DFT results

Calculations on the (0001) surface of Ni3Sn (P63/mmc) (4.2 Å film) with RPBE yield a DOS near EF (about ±0.2 eV) of 1.416 states/eV per atom.
Calculations on the zinc-blende AlP(110) surface (9.6 Å film) with DFT (PBE) (remark: doubtful: it includes the strain energy of another functional's geometry) yield a surface energy γ of 0.91 J/m2.
Calculations on rock-salt HfN with optB86b-vdW yield a computed bandgap energy of 0.00 eV. When HfN (Fm-3m) is measured, the band gap is 0 eV (a metal, no gap).
Calculations on a neutral vacancy on the hafnium sublattice in a sheet of HfTe2 (36-atom cell) with DFT (PBEsol) yield a computed E_LUMO − E_HOMO of 0.000 eV.
With DFT (PBEsol), we obtain for orthorhombic SnGeO4 (Pnc2) a cell parameter a of 5.016 Å, a unit cell dimension b of 4.567 Å and a c-axis length of 5.551 Å.
With DFT (PBEsol), we obtain for tetragonal CoNiAl2 (P4/mmm) a DOS near EF (about ±0.2 eV) of 0.572 states/eV per atom and a mean magnitude of the group velocity on the Fermi surface of 3.818 10⁵ m/s.
With vdW-DF-C09, we obtain for a freestanding sheet of monoclinic ZrTiSe4 (P2/m) (2 layers) (remark: doubtful: it includes the strain energy of another functional's geometry) a cleavage energy Ecl of 0.46 J/m2.
With DFT (r2SCAN), we obtain for a freestanding sheet of SnGeBi2Sb2Te8 (remark: doubtful) an ionization potential (IP) of 4.98 eV.
Calculations on the (11-20) surface of ferroelectric LiTaO3 (R3c) (10.4 Å film) with DFT (r2SCAN) (remark: doubtful: it includes the strain energy of another functional's geometry) yield a surface energy γ of 1.43 J/m2.
With DFT (PBEsol), we obtain for the hexagonal BiPd(10-10) surface (P6_3/mmc) (11.1 Å film) a DOS near EF (about ±0.2 eV) of 0.628 states/eV per atom.
With rev-vdW-DF2, we obtain for NbWMo2Se8 (Pmm2) a DOS near EF (about ±0.4 eV) of 0.313 states/eV per atom.
Calculations on orthorhombic SnHf2O6 (C222) with rSCAN (remark: doubtful: it includes the strain energy of another functional's geometry) yield a heat of formation of -2.84 eV/atom.
With DFT (r2SCAN), we obtain for orthorhombic NbWSSe3 (Pmm2) a DOS near EF (about ±0.4 eV) of 0.383 states/eV per atom.
Calculations on Ge substituting for In in InAlS3 (R32) (1 in 6) with PBE+D3(BJ) (remark: doubtful: it includes the strain energy of another functional's geometry) yield a substitution energy of 1.21 eV.
With PET-OMAD-S (machine-learned potential), we obtain for the rock-salt NbC(001) surface (9.0 Å film) a surface energy γ of 1.44 J/m2. In the lab, NbC (Fm-3m) shows a mean surface energy of 2.35 J/m².
Calculations on a neutral vacancy on the platinum sublattice (next to 2 S and 4 Se) in monoclinic SnPt3SSe7 (Pm) (24-atom cell) with PBE+D3(BJ) yield an average outward displacement of the defect's nearest neighbors of -0.019 Å and a largest displacement of a host atom of 0.530 Å.
With DFT (PBE), we obtain for a slab model of the (001) surface of Fe (about 9 Å thick) a workfunction of 4.69 eV.
Calculations on hexagonal NbSi2 with DFT (r2SCAN) yield a volume per atom of 14.5 Å3/atom. Measurements on it find a volume of 14.60 Å³/atom (diffraction).
Calculations on neutral antisite magnesium on the silicon sublattice in rhombohedral Mg2GeSiO6 (R3) (40-atom cell) with DFT (PBE) yield a net magnetic moment of the simulation cell (spin only) of 2 μB and a largest on-site spin moment of 0.169 μB.
With DFT (r2SCAN), we obtain for a cadmium dopant on a gallium site (site 1 of 3) in monoclinic Ga3Al2As5 (Cm) (1 in 9) (remark: doubtful) a substitution energy of 1.22 eV.
With DFT (PBE), we obtain for the (11-20) surface of In3Ga2PAs4 (R3m) (8.4 Å film) an electron affinity of 4.02 eV.
Calculations on the orthorhombic TaWMo(100) surface (Fmm2) (4.7 Å film) with DFT (PBE) yield a workfunction of 3.27 eV.
With revPBE, we obtain for a slab model of the (0001) surface of Al (about 12 Å thick, with Co for the outermost Al) a magnetization M of 0.48 μ_B/atom.
With r2SCAN+rVV10, we obtain for a freestanding sheet of monoclinic TiSnS4 (C2/m) (2 layers) an ionization potential (IP) of 6.67 eV.